DFT results

Crystal  Space group  Case  Method  Remark  Result  lab value
In5As3S3  #8  temperature: 300  r²SCAN  -  lattice thermal conductivity along c at 300 K by the Boltzmann equation in r2SCAN 7.47 W/(m K); rise in the lattice thermal conductivity in r2SCAN at 300 K with one isotope of each element 0.12 %  -
zincblende aluminum arsenide  #216  -  HSEsol  without LO-TO splitting  highest zone-center phonon frequency 366 cm⁻¹  highest zone-centre phonon = 363 cm⁻¹ (zinc blende, Raman)
Sn3Te4  #221  (100) surface plane  r²SCAN+rVV10  perhaps lowered by a distortion  surface energy 0.23 J/m²  -
CaCd2O3  #71  temperature: 900, carriers: holes, doping: 19  r²SCAN  -  longitudinal modulus, as AMSET was given it 219 GPa  -